According to r2SCAN meta-GGA, Dy₂Pt₂O₇ [Imma, orthorhombic] has an average volume per atom of 12 Å³ per atom. According to r2SCAN meta-GGA, the (001) surface of Cu₇Pd₂₄InS₁₄ [Cm, monoclinic] has a r2SCAN molecular adsorption energy of H₂ of -0.43 eV. According to r2SCAN meta-GGA, Mg₃Co₄GaSnGe₃ [P4/nmm, tetragonal] has an average volume per atom of 16 Å³ per atom. According to DFT (PBEsol), CaCu₄Sn [F4̄3m, cubic] has a mass per unit volume of 7.54 g/cc and an electronic density of states at the Fermi level N(EF) of 0.05 per eV per atom. At the r²SCAN+rVV10 level, the (21̄0) surface of Ca₄Y₂WO₈F₄ [P1̄, triclinic] shows a surface energy of 0.9 J m-2. According to r²SCAN+rVV10, Mg₁₄SnTe₁₆ [Imm2, orthorhombic] has a bulk modulus B of 34 GPa. At the r2SCAN meta-GGA level, Ti₄Si₂N₃ [P6₃/mmc, hexagonal] shows an average volume per atom of 12 Å³ per atom. At the r2SCAN meta-GGA level, Ni₅Ir₂Zn [P4/mmm, tetragonal] shows a theoretical band-gap energy of 0.0 eV. At the HSE06 hybrid DFT level, BiO₂ [Pna2₁, orthorhombic] shows a theoretical direct band gap of 2.28 eV and a bandgap calculated with spin–orbit coupling (SOC) of 2.22 eV. As measured, BiO2 (monoclinic, C2/c) has an optical gap of 2.0 eV (powder, UV-Vis diffuse reflectance). As measured, BiO2 (C2/c) has a band gap of 2.0 eV (powder). According to DFT (PBEsol), the (10-12) surface of ScHfRe3Al [P63mc] has a surface energy of 2.8 J m-2. According to r²SCAN+rVV10, LiBiIn₄Al₄F₃₀ [P1̄, triclinic] has a mass per unit volume of 4.66 g/cc, an energy above the convex hull of competing phases of 23 meV per atom and an atomization energy per atom of 4.56 eV atom⁻¹. At the r2SCAN meta-GGA level, VSb [Cmcm] shows a largest atomic magnetic moment of 2.21 μB, a magnetization of 0.00 T, a Fermi-level spin polarization magnitude of 0.00 % and a magnetic energy difference ΔE = E_other − EFM (lowest-energy other order) of -188 meV per magnetic atom. At the r2SCAN meta-GGA level, ZrTiW₂N₅ [R3m, rhombohedral] shows a mass per unit volume of 10.45 g/cc, an atomization energy per atom of 6.54 eV atom⁻¹ and an electronic density of states at the Fermi level N(EF) of 0.223 per eV per atom. According to r2SCAN meta-GGA, NaCaSbO₄ [Pnma, orthorhombic] has a theoretical band-gap energy of 3.0 eV. According to r2SCAN meta-GGA, the (021) surface of Pt₃Ga₂GeSi₃ [Pmmn, orthorhombic] has a work function Φ of 4.8 eV. According to HSE06 hybrid DFT, BSe [R3̄m, rhombohedral] has a theoretical direct band gap of 4.16 eV, a bandgap calculated with spin–orbit coupling (SOC) of 3.34 eV, a mass per unit volume of 4.04 g/cc and an energy above the convex hull of competing phases of 20 meV per atom. According to r2SCAN meta-GGA, the (110) surface of La₂FePd₆ [Fm3̄m, cubic] has a surface energy of 1.4 J m-2. According to r²SCAN+D4, Sb₂Po₃ [C2/m, monoclinic] has a theoretical band-gap energy of 0.0 eV. According to r²SCAN+rVV10, the (100) surface of AgCdBeBS₄ [I4̄, tetragonal] has a surface energy of 0.9 J m-2. At the r²SCAN+rVV10 level, CsPt4Ga3 [P4/mmm] shows a bulk modulus B of 51 GPa. At the HSE06, with the vacuum from r²SCAN level, the (001) surface of Ruddlesden-Popper SrLa₂Al₂O₇ [I4/mmm, tetragonal] shows an ionisation energy (IE) of the most stable crystal face calculated with HSE06 of 4.81 eV and an electron affinity (EA) from the HSE06 hybrid functional of 0.44 eV. According to r2SCAN meta-GGA, MgTi₈O₆ [P2/m, monoclinic] has an average volume per atom of 12 Å³ per atom. At the r2SCAN meta-GGA level, Zr₁₆Ge₁₆Sb₅As₂Te₉ [P2, monoclinic] shows a bulk modulus B of 97 GPa. At the the study of adsorption in HSE06 (starting from r²SCAN's structures) level, the (0001) surface of AgScTi2Te6 [P-31m] shows a hydrogen adsorption energy calculated with the HSE06 hybrid functional of 0.93 eV, a CO adsorption energy (HSE06) of -0.58 eV and a HSE06-calculated ΔE_H* − ΔE_CO* of 1.51 eV.